Formula & Symmetry & Case & Method & Remark & top zone-centre optical mode [cm^-1] & experimental value \\
\hline
trigonal W2S3Se & P-3m1, no. 164 & +2.4% (0001) biaxial strain, out-of-plane dimension fixed & GFN1-xTB (tight binding) & without LO-TO splitting & 431 & - \\
GaS & - & sheet & GGA-PBEsol & without LO-TO splitting & 360 & - \\
cubic BaZrO3 & Pm-3m, no. 221 & +1% [111] uniaxial strain & GGA-PBE & without LO-TO splitting & 469 & unstrained BaZrO3 (cubic perovskite, Pm-3m): highest zone-centre phonon 516 cm⁻¹ (single crystal, infrared reflectivity with Kramers-Kronig analysis) \\
orthorhombic W5HfSi9 & Fmm2, no. 42 & - & PET-OMat-S (machine-learned potential) & without LO-TO splitting & 403 & - \\